Calculated properties

PBE run on YAl7N8 (P3m1, no. 156) (remark: doubtful) finished: conduction-band effective mass = 0.45 m_0
r2SCAN+rVV10 run on rhombohedral AgBiSe2 (R-3m) (remark: doubtful: it includes the strain energy of another functional's geometry) finished: total-energy difference E − E_P4/mmm = -102.0 meV/atom
r²SCAN run on In2NAs (P-4m2, no. 115), fixed In2NP cell (remark: doubtful) finished: DOS near E_F (about ±0.2 eV) = 0.082 states/eV per atom
PBE run on Hf2Zr2Se3S5, sheet finished: unit-cell edge length a = 7.420 Å, cell parameter along the b axis = 12.84 Å, average distance from each atom to its closest neighbor = 2.588 Å, height difference Δz between the highest and lowest atoms = 3.258 Å, d_min(Hf–first shell) = 2.547 Å, distance from Hf to its farthest first-shell neighbor = 2.695 Å
PBEsol run on Cu3Se2Te (P3m1, no. 156), biaxial ε_∥ = +1%, (0001) plane finished: mean atomic volume = 20.6 Å3/atom
PET-MAD-S 1.6+D3(BJ) (machine-learned potential) run on NaCuSe (P4/nmm, no. 129), biaxial ε_∥ = +1.6%, (110) plane finished: mean atomic volume = 18.3 Å3/atom; vs experiment: unstrained NaCuSe (P4/nmm): volume 19.11 Å³/atom (diffraction)
PBE run on ordered CuS0.5Se0.5 (P3m1, no. 156), at 5 GPa finished: relative volume variation = -5.843 %
WC run on K4ZnAs2 (C2221) finished: mean atomic volume = 32.7 Å3/atom; vs experiment: K4ZnAs2 (R-3m): volume 36.67 Å³/atom (293 K, diffraction)
revPBE run on PdPt3Ge2Si2 (Pm, no. 6), biaxial ε_∥ = +1.2%, (001) plane finished: DOS near E_F (about ±0.2 eV) = 0.257 states/eV per atom
HSE06 run on C, sheet, uniaxial ΔL/L_0 = +1% along the in-plane direction orthogonal to a shortest lattice vector finished: calculated bandgap = 0.00 eV
PET-OMat-S (machine-learned potential) run on BaSrW2O8 (I-4) (remark: without LO-TO splitting) finished: ω_max(Γ) = 868 cm-1
MACE-MPA-0 (machine-learned potential) run on FeCoPt2 (P4/mmm, no. 123) finished: total-energy difference E − E_Cmmm = 7.52 meV/atom
MS2 run on HfMo3N4 (P2/m), +2.25% shear strain between [001] and [010] finished: DOS near E_F (about ±0.2 eV) = 0.434 states/eV per atom
MACE-MPA-0 (machine-learned potential) run on Cd3In2SiO8 (Cm, no. 8), biaxial ε_∥ = -2%, (100) plane finished: energy difference ΔE with respect to the unstrained lattice = 8.003 meV/atom, average in-plane stress (σ_xx + σ_yy)/2 (tensile > 0) = -3.574 GPa
SevenNet-l3i5 (machine-learned potential) run on Chevrel-type LuMo6S8 finished: formation energy = -0.91 eV per atom
LDA run on CaPbTi2O6 (P4mm, no. 99), +2.4% [110] uniaxial strain finished: energy difference ΔE with respect to the unstrained lattice = 5.085 meV/atom, longitudinal stress in uniaxial tension (+) or compression (−) = 5.901 GPa
GW (G₀W₀@PBE) run on anatase-type ZrO2 finished: calculated smallest valence-to-conduction band gap at the same k-point = 5.959 eV; vs experiment: ZrO2 (monoclinic, P21/c): smallest direct gap 5.3 eV (electron energy loss spectroscopy)
MACE-MPA-0 (machine-learned potential) run on PtGe3S2Se2 (Imm2, no. 44) finished: formation energy = -0.13 eV per atom
RPBE run on MnZn (Pm-3m, no. 221) (remark: not the ground state; without LO-TO splitting) finished: ω_max(Γ) = 216 cm-1
PBEsol run on VSnSe4, sheet, uniaxially strained by -1% along a shortest lattice vector finished: lateral strain ε_lat (in-plane) = 0.319 %
PBEsol run on AuCrTe2 (P-3m1) finished: formation energy = 0.02 eV per atom
PET-OMat-S (machine-learned potential) run on Sb2SeTe2, sheet, both in-plane lattice constants changed by +3% finished: energy difference ΔE with respect to the unstrained lattice = 12.07 meV/atom, avg. in-plane σ_2D (tension > 0) = 1.931 N/m
r²SCAN run on MgCuO2 (R-3m) finished: magnetization M = 0.25 μB/atom
r2SCAN+rVV10 run on wurtzite InAs finished: calculated bandgap = 0.16 eV; vs experiment: InAs (wurtzite, P63mc): band gap 0.44 eV (nanostructure, 300 K, polarized photocurrent spectroscopy)
HSE06@PBE run on Pb3SSeTe (P3m1, no. 156) finished: calculated bandgap = 0.58 eV
PBEsol run on ordered Hg0.5Zn0.5S (P3m1, no. 156) finished: calculated smallest valence-to-conduction band gap at the same k-point = 0.386 eV
PET-MAD-S 1.6 (machine-learned potential) run on alpha-CTa2 (P-3m1) finished: G_Hill = 124.2 GPa, Young's modulus (Voigt–Reuss–Hill average) = 319.0 GPa, C11 = 429.9 GPa, C12 = 138.7 GPa, C13 = 156.2 GPa, C33 = 461.5 GPa
rigid-ion Morse (force field) run on BaSr2Ti3O9 (P4/mmm), +3% uniaxial strain along [110] finished: mean atomic volume = 12.5 Å3/atom
SCAN run on rutile-type CaBr2 (P42/mnm, no. 136) finished: mean atomic volume = 33.3 Å3/atom; vs experiment: CaBr2 (Pnnm): volume 32.74 Å³/atom (diffraction)
HSE06 run on Na2S (P63/mmc, no. 194) finished: calculated smallest valence-to-conduction band gap at the same k-point = 2.663 eV
PBE run on NaMnH3 (Pm-3m, no. 221), biaxial ε_∥ = +0.75%, (111) plane (remark: not the ground state) finished: magnetization M = 0.00 μB/atom
LDA run on Au2HgSn (P-6m2, no. 187), at 2 GPa finished: DOS near E_F (about ±0.4 eV) = 0.350 states/eV per atom